## Ta2O5 (space group Cmmm)
PBE results
remark: without LO-TO splitting
highest Γ-point phonon frequency: 841 1/cm

## MnGeO2 (space group C2/m)
LDA results
net magnetic moment μ: 1.18 μB/atom

## LiPtIn2 (space group Fm-3m)
PET-OMAD-S (machine-learned potential) results
GH: 27.57 GPa
Young's modulus (Voigt–Reuss–Hill average): 75.36 GPa
second-order elastic constant C11: 105.6 GPa
second-order elastic constant C12: 88.54 GPa
second-order elastic constant C44: 57.12 GPa
Poisson's ratio νH in the Hill approximation: 0.367

## Pt3NiGeSi3 (space group Pm)
PBEsol results
E_form: -0.63 eV per atom

## Mg7V (space group I4/mmm), (110) biaxial strain, ε = +1.2%
LAK results
net magnetic moment μ: 0.00 μB/atom

## Li2BeSiO4 (space group Pc), +2.25% uniaxial strain along [010]
PBEsol results
strain energy: 2.223 meV per atom
σ (uniaxial, tension positive): 3.876 GPa

## Cr2PBr2I (space group Pmm2), alternating spin-up and spin-down (010) planes
rev-vdW-DF2 results
volume per atom: 23.8 Å³ per atom

## Ba2TiSnO6 (space group Fm-3m)
MACE-MPA-0 (machine-learned potential) results
volume per atom: 13.8 Å³ per atom

## AgMg2GaSe4 (space group Pmn2_1), (010) biaxial strain, ε = +1.2%
optB86b-vdW results
calculated bandgap energy: 1.40 eV

## Lu3CuS3Te2 (space group P-62m)
PBEsol+D3 results
conduction-band effective mass: 0.60 m_0

## SnGe (space group R-3m), +3% biaxial strain in the (0001) plane
GFN1-xTB (tight binding) results
strain energy: 17.98 meV per atom
⟨σ∥⟩ (tension positive): 3.313 GPa

## silver sesquioxide (space group Fdd2), [001] axis strained uniaxially by +2.4%
PBE results
lattice parameter along the a axis: 10.53 Å
b: 12.86 Å
lattice parameter c: 3.943 Å
ρ: 6.563 g/cc
mean nearest-neighbour distance: 2.002 Å
d_min(Ag–first shell): 1.981 Å
measured: Ag2O3 (Fdd2): a = 10.49, b = 12.869, c = 3.664 Å (diffraction, on the paper's own axes); unstrained Ag2O3 (Fdd2): density = 7.084 g/cm³

## NbNiAl2 (space group I-4m2), [100] axis strained uniaxially by -1%
revTPSS results
volume per atom: 14.5 Å³ per atom

## Pd3Ni3GeSi2 (space group P-6), (0001) biaxial strain, ε∥ = +1.5%, ε⊥ = 0
SevenNet-l3i5 (machine-learned potential) results
strain energy: 6.542 meV per atom
⟨σ∥⟩ (tension positive): 5.123 GPa

## ordered Ge0.9Si0.1 (space group I-4m2), under +1.2% shear between [001] and [100]
PBEsol results
strain energy: 0.638 meV per atom
τ: 0.746 GPa

## MoCo9 (space group P-6m2), (0001) biaxial strain, ε = -0.8%
SevenNet-0 (machine-learned potential) results
strain energy: 1.936 meV per atom
⟨σ∥⟩ (tension positive): -3.293 GPa